First-principles data

With PBEsol, we obtain for orthorhombic AuRbCsP (space group Ama2, #40) a volume per atom of 31.9 Å^3/atom. Calculations on Ta2Mo2S7Se (space group P3m1) with rev-vdW-DF2 yield a volume per atom of 18.8 Å^3/atom. Calculations on CrB-type YGe (space group Cmcm) (-0.8% biaxial strain in the (001) plane) with r2SCAN yield a volume per atom of 22.5 Å^3/atom. Calculations on tetragonal InBaN (space group P4/nmm, #129) with PBEsol yield a volume per atom of 23.1 Å^3/atom. Calculations on orthorhombic Mg3BeSe2Te2 (space group Pmm2, #25) with HSE06 yield a volume per atom of 27.1 Å^3/atom. Calculations on cubic Mo2PbBaO6 (space group Fm-3m, #225) with PBEsol yield a volume per atom of 12.7 Å^3/atom. Calculations on monoclinic TeS2 (space group C2, #5) (+1.2% (100) biaxial strain) with r2SCAN+D3(BJ) yield a volume per atom of 27.2 Å^3/atom. Calculations on tetragonal B3N2P (space group I-4m2, #119) (-2.4% strain applied along the [110] axis) with PET-MAD-S 1.6 (machine-learned potential) yield a volume per atom of 7.5 Å^3/atom. With SCAN+rVV10, we obtain for BN (space group F-43m) a volume per atom of 5.9 Å^3/atom. Experimentally, it has a volume of 5.91 Å³/atom (diffraction). Calculations on triclinic AlInCu2SeS3 (space group P1, #1) with LDA yield a volume per atom of 19.7 Å^3/atom. Calculations on cubic ZnIrFeTa (space group F-43m, #216) with r2SCAN yield a volume per atom of 13.8 Å^3/atom. With optB86b-vdW, we obtain for rhombohedral BiSb3 (space group R-3m, #166) a volume per atom of 32.5 Å^3/atom. With SevenNet-0 (machine-learned potential), we obtain for tetragonal CdBeGe2As4 (space group I-4, #82) a volume per atom of 23.1 Å^3/atom. With HISS, we obtain for cubic MgNiCoMn (space group F-43m, #216) (remark: doubtful) a volume per atom of 14.4 Å^3/atom. Calculations on hexagonal KSe (space group P63/mmc, #194) with r2SCAN yield a volume per atom of 34.1 Å^3/atom. With LDA, we obtain for CsHO (space group Cmc21) a volume per atom of 15.7 Å^3/atom. Calculations on monoclinic Au2AgTeSe3Cl (space group Cm, #8) with HSE06 yield a volume per atom of 28.9 Å^3/atom. With r2SCAN, we obtain for ZnAu2SiS4 (space group Pmn21) a volume per atom of 21.1 Å^3/atom. With PET-OMat-S (machine-learned potential), we obtain for BSiSbN4 (space group R3) a volume per atom of 14.9 Å^3/atom. With PET-OMat-S (machine-learned potential), we obtain for tetragonal NiFe2Mn (space group I4/mmm, #139) (-1% (001) biaxial strain) a volume per atom of 11.2 Å^3/atom. Calculations on orthorhombic Si5C (space group Imm2, #44) with Tersoff (force field) (remark: doubtful: it relaxed to a cell whose proportions differ from the given one's by over 8%) yield a volume per atom of 15.9 Å^3/atom. Calculations on MoP (space group P-6m2) with r2SCAN yield a volume per atom of 14.4 Å^3/atom. When it is measured, the volume is 14.35 Å³/atom (diffraction). With PET-OMat-S (machine-learned potential), we obtain for tetragonal ZnZrHfMg (space group P4mm, #99) a volume per atom of 20.5 Å^3/atom. With vdW-DF-C09, we obtain for orthorhombic V3TiC4 (space group Pmm2, #25) a volume per atom of 11.6 Å^3/atom.